First-principles data

PdP4F12 (I-43m), (111) surface by r2SCAN+rVV10 => surface energy γ 0.1 J m-2
Li2Mg3Mo5N10 (R3m) by r2SCAN => formation energy -0.9 eV atom⁻¹
Mo$_{2}$FeB$_{2}$ (molybdenum iron boride) (P4/mbm, #127) by r2SCAN => volume per atom 11 Å³/atom; vs observed: volume 10.60 Å³/atom (diffraction)
intermetallic Ti4WMoBi2 (P4/mmm, No. 123) by r2SCAN => B$_{0}$ 141 GPa